DFT results

Neutral antisite Ni on the Ir sublattice in YScIrNi [F4̄3m] (vs. pure elements, 32 atoms/cell) was studied in r2SCAN+rVV10, where its E_form equals 1.33 eV.

Zn on the In site (site 3 of 4) in In₄Al₃P₃As₄ [Cm] (substituted fraction x = 1/12) was studied in r²SCAN, where its a-axis length equals 7.100 angstrom, its b equals 4.099 angstrom, its unit-cell parameter c equals 23.73 angstrom, its mean dopant–neighbour distance over the 4 closest atoms equals 2.415 angstrom and its lattice volume change on a per-atom basis equals -1.242 %.

Neutral antisite Au on the Zn sublattice (site 3 of 3) in Ba₂PdAu₃Zn₄ [P4̄m2] (vs. pure elements, 30 atoms/cell) was studied in r²SCAN, where its E_form equals -0.10 eV.

Sb on the Si site in Sc₅Si₂Bi [Fmmm] (substituted fraction x = 1/8) was studied in rev-vdW-DF2, where its electronic density of states near the Fermi level (within about 0.4 eV) equals 1.155 states/eV per atom.

Li on the Ni site (6-fold site) in Ni₂Mo₃O₈ [P6₃mc] (substituted fraction x = 1/4) was studied in r²SCAN (remark: doubtful: the cells may differ in a second way, such as a distortion that only some of them made, so their differences needn't come from the stated change), where its maximum local spin moment equals 1.687 μB.

Within r²SCAN, the (001) face of Ba₄InO [I4₁/a] (9.0 Å thick film) is found to have a surface energy per unit area of 0.35 J/m².

Within HSE06, Ga on the Ge site in Ba₂Mg₆Ge₃ [P31m] (substituted fraction x = 1/9) is found to have a ΔE_sub of 0.60 eV.

Within HSE06, Cr on the Ta site in A15 Ta₃Sn (substituted fraction x = 1/24) is found to have a ΔE_sub of 1.66 eV.

Within PET-OMAD-S (machine-learned potential), Na substituting for In in InTe [Fm-3m] (1 in 16) is found to have a ΔE_sub of -0.93 eV.

Within r²SCAN, a (110)-oriented film of MgMnRhPt (thickness ≈ 9 Å) is found to have a magnetic moment of 1.19 Bohr magnetons per atom.

Within r²SCAN, a neutral N vacancy in LaRuNAs [P4/nmm] (vs. pure elements, 32 atoms/cell) is found to have an E_form of 1.37 eV.

A neutral Sb vacancy in ordered Ba₀.₅Sr₀.₅AgSb [P3̄m1] (supercell size: 24 atoms) was studied in revTPSS (remark: doubtful: the moment doesn't fit the electron count, so bands are partly filled on this k-mesh), where its total spin magnetic moment of the cell equals 0.554 μB and its maximum local spin moment equals 0.026 μB.

Within r2SCAN+rVV10, a neutral Ge vacancy in AuGeAs₂ [I4̄2d] (vs. pure elements, 32 atoms/cell) is found to have an E_form of 2.08 eV.

The (010) surface of YbFeGe [C2/m] (6.1 Å film) was studied in PBEsol, where its surface energy per unit area equals 1.53 J/m².

Ag on the Cd site in BaPt₂Cd₄ [P4₂/mnm] (substituted fraction x = 1/16) was studied in r²SCAN, where its electronic density of states near the Fermi level (within about 0.4 eV) equals 0.331 states/eV per atom.

Within HSE06, the (010) face of SrLa₅Ag₆ [Cmmm] (8.0 Å thick film) is found to have an electronic density of states near the Fermi level (within about 0.2 eV) of 0.851 states/eV per atom.

Sr5Ca [P-62m] was studied in PET-OMAD-S (machine-learned potential), where its ΔH_f equals 0.01 eV atom⁻¹.

Within r²SCAN, the (112̄0) face of IrCo₂Pt [R3̄m] (4.0 Å thick film) is found to have a surface energy per unit area of 2.39 J/m².

Within r2SCAN+D3(BJ), a neutral F interstitial in Hf4TaSe10 [P-3m1] (45-atom cell) is found to have a largest displacement of a host atom of 0.517 angstrom.

A neutral Hf vacancy in Hf₂RuSi₂ [P4/mbm] (vs. pure elements, 30 atoms/cell) was studied in r²SCAN, where its E_form equals 3.92 eV.

The (100) face of ordered Hf₀.₅Zr₀.₅NbSn [I4mm] (8.0 Å thick film) was studied in r²SCAN, where its surface energy per unit area equals 2.05 J/m².

Within BEEF-vdW, P substituting for Ge in Sc2GeTe [P63/mmc] (1 in 8) is found to have an electronic density of states near the Fermi level (within about 0.4 eV) of 0.313 states/eV per atom.

Ge on the Si site in langasite-type Ba₃Ga₃Si₂NbO₁₄ (substituted fraction x = 1/4) was studied in mBEEF, where its computed max. energy gap near E_F equals 4.074 eV and its computed highest occupied to lowest unoccupied eigenvalue gap equals 4.074 eV.

Within SCAN+rVV10, Ni₃InSnS₂ [R3̄m] is found to have an electronic density of states near the Fermi level (within about 0.4 eV) of 0.437 states/eV per atom.

Within HSE06, Mg₅SbZn₃S₉ [P1] (intermediate pair configuration) (remark: doubtful: the cell, or its vacuum, may be too small for this result) is found to have a pair binding energy (negative = bound) of -0.281 eV.

Within PBEsol, Ir substituting for Co (next to 9 Co and 3 Mo) in MoRu6Co3 [P3m1] (11.1% Ir) is found to have an electronic density of states near the Fermi level (within about 0.4 eV) of 0.999 states/eV per atom, a spin polarization around the Fermi energy of -6.30 %, a total spin magnetic moment of the cell of 9.804 μB and a maximum local spin moment of 1.417 μB.

Within WC, Sn on the Zn site in CaZnIn₅ [P4/mmm] (substituted fraction x = 1/4) is found to have an electronic density of states near the Fermi level (within about 0.4 eV) of 0.385 states/eV per atom.

Within HISS, the (101̄0) face of La₃Pt₂NiIn₃ [P6̄2m] (13.1 Å thick film) (remark: doubtful: it includes the strain energy of another functional's geometry) is found to have a surface energy per unit area of 1.21 J/m².

PdCu₄Sb [F4̄3m] was studied in HISS, where its electronic density of states near the Fermi level (within about 0.4 eV) equals 0.313 states/eV per atom.

HfSc₅Ru₄Ni₂ [I4/mmm] was studied in PBEsol, where its electronic density of states near the Fermi level (within about 0.4 eV) equals 0.426 states/eV per atom, its Voigt–Reuss–Hill shear modulus equals 70.77 GPa, its modulus of elasticity (Hill average) equals 183.8 GPa, its maximum zone-centre phonon frequency ω_max of the modelled cell equals 305.6 cm-1, its formation energy referenced to the P4/mmm phases of Sc₃Ru₂Ni and Hf₃Ru₂Ni equals -36.74 meV/atom and its ν_H equals 0.298.

Within r2SCANh, S substituting for P in CsAgPSe3 [P21/c] (1 in 4) is found to have a computed max. energy gap near E_F of 1.193 eV, a computed highest occupied to lowest unoccupied eigenvalue gap of 1.193 eV, a total spin magnetic moment of the cell of 1 μB and a maximum local spin moment of 0.426 μB. Experiment gives undoped CsAgPSe3 (P21/c) a band gap of 2.55 eV (powder, 295 K, diffuse reflectance).

Within HSE06, a neutral O vacancy (3-fold site) in MnWO4 [Cmcm] (36-atom cell) (remark: not the ground state) is found to have a computed max. energy gap near E_F of 2.850 eV, a computed highest occupied to lowest unoccupied eigenvalue gap of 2.850 eV, a total spin magnetic moment of the cell of 30 μB and a maximum local spin moment of 4.412 μB.